Simulation summary

formula, symmetry, case, measured, functional, remark, calculated bandgap energy [eV]
InSiTe3, -, two-dimensional (2D) nanosheet, -, TASK, -, 1.50
Zr3NbAl2C2, P3m1, -1% biaxial strain in the (0001) plane, -, PBEsol+DMFT, -, 0.00
Gd2Cu2AlGa5, Amm2, -, -, HISS, -, 0.00
PbS, "P63mc, #186", -2% biaxial strain in the (0001) plane, unstrained PbS (Fm-3m): band gap 0.41 eV (bulk), HSE06 hybrid DFT, -, 0.94
SbGaO2Se, "P4mm, #99", -1.5% biaxial strain in the (001) plane, -, PBEsol+D3(BJ), -, 0.68
BaCu, "Pnma, #62", -, -, AM05, -, 0.00
KNaCdSnS4, "I-4, #82", +1.5% shear strain between [100] and [001], -, DD-RSH-CAM, -, 3.79
ReOF4, C2/c, -, -, r2SCAN+rVV10, -, 1.53
BaIn2O4, "R-3m, #166", -, "BaIn2O4 (monoclinic, P21/c): band gap 2.8 eV (powder, diffuse reflectance)", HSE06+D3, doubtful: two programs disagree under rev-vdW-DF2, 2.40
C16H4F10N4, "P-1, #2", at 4 GPa, -, DSH, -, 4.51
Sr2Pd3AuBi4, "P-4m2, #115", -, -, DFT (PBEsol), -, 0.00
Y2ScGaN4, "C2, #5", -, -, MN15, -, 3.08
Mg2STe, "P-4m2, #115", -, -, HSEsol, -, 2.38
CuHg2GaTe4, "I-42m, #121", -, -, HSE06 hybrid DFT, -, 0.53
Hf2ZrSnS8, "P2/m, #10", -, -, evGW0@r2SCAN, -, 1.45
Hf2NbSe3Te3, "P3m1, #156", -2% biaxial strain in the (0001) plane, -, r2SCAN+rVV10, -, 0.00
HfPtO4, "Cmmm, #65", -, -, GW (G0W0@r2SCAN), -, 2.18
LiCa2AgCl6, "R3, #146", +2% biaxial strain in the (0001) plane, -, r2SCANh, -, 5.05
RbCaSbCl6, P312, -, -, HSE06 hybrid DFT, -, 4.47
Ag7Cu3, "C2/m, #12", at 8 GPa, -, r2SCAN+D3(BJ)-ATM, -, 0.00
Na2HfF6, Immm, -, -, r2SCAN meta-GGA, -, 7.19
SnCd3Se4, I4/mmm, -, -, DFT-LDA, -, 0.00
In5Ga3N8, "C2/m, #12", -, -, HSE12, -, 1.77
NaCa2AlSe4, I-42m, -, -, HSE06 hybrid DFT, -, 3.45